K1 O2 Sm1 in R-3m by r2SCAN (remark: 4f moments left out) -> total magnetic moment per atom 0.00 Bohr magnetons per atom
Co5 Ni3 in Cmmm, (221) surface plane by r2SCAN -> work function Φ 4.99 eV
ReO3-type scandium fluoride by HSE06 with independent particles -> HSE06 Abbe number 77.5, HSE06 high-frequency dielectric constant in the independent-particle approximation 1.97, HSE06 absorption coefficient at 193 nm 0 per μm
La4MgMo2O12 in C2/m by r2SCAN -> formation energy from the elements -3.07 eV/atom
Sr5Sn2As6 in Pbam, (100) surface, another cut by r2SCAN+rVV10 (remark: may be polar) -> surface energy γ 0.75 J m-2
La3AlO6 in Cmc21 by HSE06 -> a-axis lattice thermal conductivity at 300 K (BTE, HSE06) 2.54 W/m-K, HSE06-BTE κl ∥ b at 300 K 1.87 W/m-K, lattice thermal cond. κ_latt ∥ c (T = 300 K, HSE06, Boltzmann eq.) 3.77 W/m-K, phonon mean free path at 50% cumulative lattice thermal conductivity at 300 K (BTE, HSE06) 31.6 nm, κL,avg (300 K, isotopically pure, BTE, HSE06) 2.73 W/m-K, four-phonon scattering rate normalized to the total rate for heat-carrying phonons at 300 K (BTE at the HSE06 level) 7.6 %
cubic perovskite barium stannate, temperature: 300 by Boltzmann equation in PET-MAD, on a structure that the potential relaxed and DFT didn't -> orientationally averaged κph at T = 300 K from the BTE with MLIP force constants 8.90 W/m-K, largest principal value of the lattice thermal conductivity tensor at 300 K (machine learning interatomic potential, phonon BTE) 8.90 W/m-K, smallest principal value of the MLIP-based BTE lattice thermal conductivity tensor at 300 K 8.90 W/m-K, ratio of maximum to minimum directional lattice thermal conductivity at 300 K from the Boltzmann transport equation with a machine learning interatomic potential 1.00, isotopically pure mean κL at 300 K (MLIP, BTE) 9.00 W/m-K, average fractional linewidth Γ/ω at T = 300 K from the phonon BTE with an ML potential 2.12 %; vs lab value: thermal conductivity = 13.2 W/(m K) (single crystal, 300 K, 3-omega)
Al1 N1 Zr3 in Cmcm by r2SCAN -> formation energy from the elements -1.10 eV/atom